Simulation summary

With HSE06@PBE, we obtain for P2S5 in Fdd2 a calculated band gap of 2.47 eV.
Calculations on ScBiO2Te in I4mm with PBE0 yield a calculated band gap of 1.85 eV.
Calculations on NbSnS4 in P2/m (at p = 4 GPa) with PBE+D3(BJ) yield a calculated band gap of 0.00 eV.
With LDA+U, we obtain for LiTaN2 in R-3m a calculated band gap of 1.23 eV.
Calculations on a 2D slab of WS2 with rSCAN yield a calculated band gap of 1.91 eV.
Calculations on cubic SrZrO3 with DFT (PBE) yield a calculated band gap of 3.32 eV.
Calculations on Ag2TaNbO6 in R-3 with HSE06@PBE yield a calculated band gap of 3.55 eV.
Calculations on LaB6 in Pm-3m (+1.5% axial strain in the [001] direction) with DFT (r2SCAN) yield a calculated band gap of 0.00 eV.
Calculations on TiBr2 in Fm-3m with DFT (r2SCAN) yield a calculated band gap of 1.73 eV.
Calculations on graphite (C) in P63/mmc with DFT (r2SCAN) yield a calculated band gap of 0.00 eV. In the lab, it shows a band gap of 0.0 eV (graphite, 0 K).
With DFT (PBEsol), we obtain for hcp Au a calculated band gap of 0.00 eV. Experimentally, Au (Fm-3m) has a band gap of 0 eV (a metal, no gap).
With GW (G₀W₀@LDA), we obtain for antifluorite Li2S in Fm-3m a calculated band gap of 5.15 eV.
Calculations on MoSeTe in P3m1 with PBE0@PBE yield a calculated band gap of 1.43 eV.
With DFT (PBE), we obtain for ScAs2AlO6 in R3 (at p = 7.5 GPa) a calculated band gap of 3.85 eV.
Calculations on Sb2WO6 in Aea2 with DFT-LDA yield a calculated band gap of 1.13 eV. In the lab, Sb2WO6 (P-1) shows a band gap of 2.38 eV (nanostructure, UV-vis absorption edge of a suspension).
With WC, we obtain for ordered GaAs0.5Sb0.5 in Pmm2 (in the Al2AsSb lattice) a calculated band gap of 0.00 eV. When unstrained GaAs0.5Sb0.5 (alloy, F-43m) is measured, the band gap is 0.81 eV.
With r2SCAN+D3(BJ), we obtain for CdZnAsI in P3m1 a calculated band gap of 0.61 eV.
With GW (G₀W₀@PBE), we obtain for AuAlF4 in Cmmm (in the AgAlF4 lattice) a calculated band gap of 2.80 eV.
With DFT (r2SCAN), we obtain for PbFCl-type ZrOS ((110) plane strained biaxially by -1.2%) a calculated band gap of 1.15 eV.
Calculations on HfZr2Ti2N5 in R3m with DFT (PBEsol) yield a calculated band gap of 0.00 eV.
Calculations on RbH in Fm-3m (in the CsH lattice) with DFT-LDA yield a calculated band gap of 2.58 eV. When unstrained RbH (Fm-3m) is measured, the band gap is 4.91 eV (powder, optical transmission).
With DFT (PBEsol), we obtain for SrAl2TiO6 in R32 (at p = 2.5 GPa) a calculated band gap of 2.00 eV.
With DFT (PBEsol), we obtain for Mg3Zn2Cd3Se8 in Pm (on the lattice of Mg3Zn2Cd3S8) a calculated band gap of 0.97 eV.
Calculations on In3P2As in P3m1 (+2% (0001) biaxial strain, out-of-plane dimension fixed) with PBE0 yield a calculated band gap of 1.66 eV.